When MgBeSi2As4 (I-42m, no. 121) is calculated with DFT-r2SCAN (remark: without LO-TO splitting), the highest zone-center phonon is 500 cm-1.

When Al5P4As (I-4m2) (-1.2% uniaxial strain along [100]) is calculated with ωB97X (remark: doubtful: the k-mesh, or the interpolation on it, may be too coarse), the calculated smallest direct gap is 7.753 eV.

We ran MACE-MPA-0 (machine-learned potential) on Mn3Co4Ru2Bi3 (Imm2) and found that its transverse speed of sound in a polycrystal is 2.141 km/s and its elastic Debye temperature is 289.7 K.

We ran DFT-r2SCAN on SnS2 (I-42d, no. 122) and found that its density is 3.497 g/cm³, its mean distance to the nearest neighbour is 2.411 Å, its lattice constant a is 5.924 Å, its lattice constant c is 9.895 Å and its mean distance from S to its 2 nearest neighbours is 2.411 Å. When SnS2 (hexagonal, P-3m1) is measured, the density is 4.5 g/cm³.

We ran DFT-r2SCAN on Sn4CuPd2 (R-3m, no. 166) (biaxially strained by +0.8% in the (10-10) plane) (remark: without LO-TO splitting) and found that its highest zone-center phonon is 206 cm-1.

We ran r2SCAN+D3(BJ)-ATM on CuLaO2 (P63/mmc, no. 194) and found that its static dielectric constant is 12.

We ran DFT-HSE06 on Zr2Si2TeSe (P4mm, no. 99) and found that its volume is 20 Å³/atom.

When MgLaNi2As2 (P-3m1) is calculated with DFT-r2SCAN, the resistivity from phonons at 300 K (in the basal plane) is 48.93 μΩ cm, the resistivity from phonons at 300 K (along c) is 43.32 μΩ cm, the electron-phonon coupling constant λ is 0.483 and the electrons' mean free path at 300 K is 4.042 nm.

When Pd4GeSi (P4/mmm, no. 123) is calculated with DFT-r2SCAN (remark: doubtful), the density of states within about 0.2 eV of the Fermi level is 0.371 states/eV per atom.

We ran PET-MAD-S 1.6 (machine-learned potential) on Au and found that its volume is 18 Å³/atom. In experiments on it, the volume is 16.96 Å³/atom (diffraction).

When YScN2 (P2/m, no. 10) is calculated with PET-OMAD-S (machine-learned potential), the volume is 13 Å³/atom.

When HgZn3S2Se2 (Pm) is calculated with DFT (LDA), the lowest optical phonon at the zone centre (negative if imaginary) is 30.61 cm⁻¹.

When CrPd4Au (Pmmm) is calculated with v2-sregTM, the magnetic moment is 0.5 μB/atom.

We ran PET-OMat-S (machine-learned potential) on GaIn2Sc3N6 (P3m1, no. 156) (applied [1-100]–[0001] shear of +2.25%) and found that its energy relative to the unstrained cell is 1.230 meV/atom and its shear stress is 1.179 GPa.

We ran DFT-r2SCAN on Al2AgNiRu (I4mm, no. 107) (biaxially strained by +2.25% in the (001) plane) and found that its volume is 14 Å³/atom.

When LiAgNaSb (P63mc, no. 186) (biaxially strained by -0.5% in the (0001) plane) is calculated with DFT-PBEsol, the energy relative to the unstrained cell is 0.315 meV/atom and the mean in-plane stress, positive in tension is -0.478 GPa.

We ran DFT-PBEsol on Zn2Fe2OS3 (C222, no. 21) and found that its volume is 16 Å³/atom.

We ran vdW-DF-C09 on AlSc2N3 (I4/mmm, no. 139) (+0.75% axial strain in the [001] direction) and found that its volume is 10 Å³/atom.

We ran DFT-PBEsol on FeMn3B2 (Fmm2) and found that its density of states within about 0.2 eV of the Fermi level is 1.023 states/eV per atom, its shear modulus (Hill average) is 162.7 GPa, its Young's modulus (Hill average) is 422.1 GPa, its Poisson's ratio (Hill average) is 0.297, its longitudinal speed of sound in a polycrystal is 8.421 km/s and its transverse speed of sound in a polycrystal is 4.524 km/s.

When NiTiSi (C2/m, no. 12) is calculated with DFT-r2SCAN, the electron-phonon coupling constant λ is 0.429 and the electrons' mean free path at 300 K is 3.489 nm.

When Al2CuLiSe4 (I-42m, no. 121) is calculated with DFT-HSE06 (remark: without LO-TO splitting), the highest zone-center phonon is 417 cm-1.

We ran DFT (LDA) on InIr4Y (F-43m, no. 216) and found that its calculated band gap is 0.0 eV.

When InNb2 (I4/mmm, no. 139) is calculated with DFT-r2SCAN, the lattice constant a is 3.498 Å, the lattice constant c is 9.491 Å, the density is 8.599 g/cm³ and the mean distance to the nearest neighbour is 2.873 Å.

We ran DFT-PBEsol on CuSc2O (R3m) (+3% biaxial strain in the (0001) plane, other dimensions held) and found that its lowest optical phonon at the zone centre (negative if imaginary) is 131.8 cm⁻¹.